orthorhombic Zn3Au5PdMg3 (Imm2, orthorhombic), +1.5% axial strain in the [100] direction
functional: r²SCAN
cell volume per atom: 16.2 A^3/atom

AlBiO3 (C2/m), +1% biaxial strain in the (001) plane
functional: r²SCAN
electron effective mass: 0.74 m₀

tetragonal BiLaS (P4/nmm, tetragonal), -2.4% (001) biaxial strain, out-of-plane dimension fixed
functional: HSE06
remark: doubtful: the k-mesh, or the interpolation on it, may be too coarse
density of states within about 0.2 eV of the Fermi energy: 0.082 states/eV per atom

monoclinic Pt3TaSe8 (C2/m, monoclinic), at 4 GPa
functional: r2SCAN+D3(BJ)
lattice parameter a: 21.86 Å
b lattice parameter: 3.651 Å
unit-cell edge length c: 6.347 Å
calculated density: 9.571 g cm⁻³
average nearest-neighbor distance ⟨d_NN⟩: 2.513 Å
smallest first-neighbour distance of selenium: 2.480 Å

trigonal Cu2ThP2 (P-3m1, trigonal)
functional: PBEsol
elastic constant C11: 219.5 GPa
elastic constant C12: 63.96 GPa
elastic constant C13: 83.31 GPa
elastic constant C33: 231.4 GPa
elastic constant C44: 1.03 GPa

trigonal Au2Ca2AsSb (P3m1, trigonal), +3% (0001) biaxial strain
functional: r²SCAN
cell volume per atom: 24.8 A^3/atom

trigonal Ti4HfS10 (P-3m1, trigonal), -1.5% (0001) biaxial strain
functional: vdW-DF-cx
density of states within about 0.4 eV of the Fermi energy: 0.206 states/eV per atom

orthorhombic InCa2 (Cmcm, orthorhombic)
functional: optB88-vdW
remark: doubtful: it includes the strain energy of another functional's geometry
energy relative to the P-62m phase: 82.27 meV/atom

orthorhombic barium metaniobate (BaNb2O6) (Pmma, orthorhombic), +2.4% (001) biaxial strain
functional: r²SCAN
calculated bandgap energy: 2.26 eV
measured: unstrained BaNb2O6 (C2221): band gap 3.84 eV (powder, diffuse reflectance)

orthorhombic Zr2Te (Cmcm, orthorhombic), +3% (010) biaxial strain, out-of-plane dimension fixed
functional: HSEsol+SOC
calculated bandgap energy: 0.00 eV

Mg5ZnS4TeSe (Pm)
functional: HSE06
calculated direct band gap: 2.394 eV

monoclinic Bi5GeS5 (C2/m, monoclinic)
functional: r²SCAN
reflectivity at 589 nm: 58.18 %
RI at 589 nm: 3.763
extinction coefficient κ (λ = 589 nm): 3.647
RI at 193 nm: 0.811
extinction coefficient κ (λ = 193 nm): 1.292

MoW5Ir4Ni2 (Cm)
functional: HSE06
calculated bandgap energy: 0.00 eV

trigonal TiSc2N3 (P-3m1, trigonal)
functional: PBEsol
density of states within about 0.2 eV of the Fermi energy: 0.224 states/eV per atom

MnFe2Al3 (Cmmm), at 4 GPa
functional: PBEsol
distance from manganese to the furthest atom in its first coordination sphere: 2.895 Å
(V − V_0)/V_0: -2.192 %

cubic Ti3Si (Pm-3n, cubic)
functional: rev-vdW-DF2
density of states within about 0.2 eV of the Fermi energy: 1.512 states/eV per atom

monoclinic Ti2SiGe (C2/m, monoclinic), -0.5% (100) biaxial strain
functional: r²SCAN
cell volume per atom: 15.2 A^3/atom

orthorhombic tin carbide (SnC) (Imm2, orthorhombic)
functional: SevenNet-l3i5 (machine-learned potential)
remark: doubtful: it includes the strain energy of another functional's geometry
formation energy per atom: 1.43 eV/atom

trigonal silver gallium telluride (AgGaTe2) (P3m1, trigonal)
functional: r²SCAN
density of states within about 0.2 eV of the Fermi energy: 0.349 states/eV per atom
average Fermi velocity: 4.590 10⁵ m/s

orthorhombic NiPtFe3V (Pmm2, orthorhombic), at 2.5 GPa
functional: PBEsol
remark: doubtful
magnetic moment: 1.01 Bohr magnetons per atom

NaScS2 (P63/mmc)
functional: r²SCAN
cell volume per atom: 20.3 A^3/atom

rhombohedral Pb3Cd2S3Se2 (R-3m, rhombohedral), cell parameters taken from Mg2Pb3S3Se2
functional: r²SCAN
average nearest-neighbor distance ⟨d_NN⟩: 2.835 Å
average nearest-neighbor distance at the 6-coordinate Cd site: 2.783 Å

tetragonal Ni2ZrMg (P4/mmm, tetragonal), P4/mmm configuration, 33% heteroatomic pairs
functional: EAM (force field)
total-energy difference E − E(ordered Fm-3m): -95.00 meV/atom

LuPt2Ge2 (I4/mmm)
functional: AM05
remark: doubtful: it includes the strain energy of another functional's geometry
formation energy per atom: -0.73 eV/atom